Calculated properties

Q: What does r2SCAN+rVV10 give for the (201) surface of AcSBr (space group #62)?
A: The surface energy σ is 0.6 J/m^2.

Task: estimate the BEEF-vdW result for BeBaSi (space group #194) (compare: mixture).
Answer: BEEF-vdW formation energy -0.162 eV/atom, formation energy uncertainty from the BEEF-vdW ensemble 0.127 eV/atom, spread in the energy relative to the mixture of competing phases 82 meV/atom and fraction of ensemble samples in which its formation from the competing phases is energetically favourable 5 %

Q: What does DFT-HSE06 give for Cu2BaAsF (space group #166)?
A: The volume is 19 Å³/atom.

Q: What does r2SCAN, averaged at 300 K give for IF5 (iodine pentafluoride) (space group #8)?
A: The average hole effective mass is 10.99 m_0.

Task: estimate the r2SCAN+rVV10 result for SrCl2 (strontium chloride) (space group #113).
Answer: net spin moment 0.0 Bohr magnetons per atom

Measurements on PtMnSb (F-43m) find a volume of 19.81 Å³/atom (diffraction).
Task: estimate the DFT-r2SCAN result for C1b PtMnSb.
Answer: volume 20 Å³/atom

Task: estimate the r2SCAN+rVV10 result for the (010) surface of Sn5Nb2 (space group #12).
Answer: surface energy σ 0.5 J/m^2

Q: What does r2SCAN, with faces that PET-OMat relaxed and DFT didn't give for NpOSe (space group #129) (face: (0 0 1))?
A: The nanoparticle formation energy at a size of 5 nm, from slabs relaxed only with a machine-learned interatomic potential is -2.668 eV/atom.

Q: What does DFT-r2SCAN give for K3VO4·3H2O (space group #146)?
A: The crystal density is 2.03 g/cm^3, the ΔE vs. competing phases is 40 meV/atom and the atomisation energy per atom is 4.07 eV/atom.

Task: estimate the DFT code (PBEsol) result for HfO2: polar orthorhombic HfO2 with 1 C, 1 Ti and 1 H added, and 1 Hf removed, in charge state +1, structure 9c1917.
Answer: net change in energy since the start 0.01 eV

Task: estimate the DFT-r2SCAN result for the (0001) surface of SnAg5Ac2Cs (space group #187) (a different cut).
Answer: surface energy σ 0.4 J/m^2

Q: What does VASP (PBE) and PyCCE give for NV⁻ in 3C-SiC ([¹³C] = 1.1%, [²⁹Si] = 4.7%)?
A: The isotropic ¹³C hyperfine coupling constant A_iso at C1 is 41.5 MHz, the nuclear memory count per defect centre is 0.548 and the effective transverse relaxation time T2* is 2.29 µs.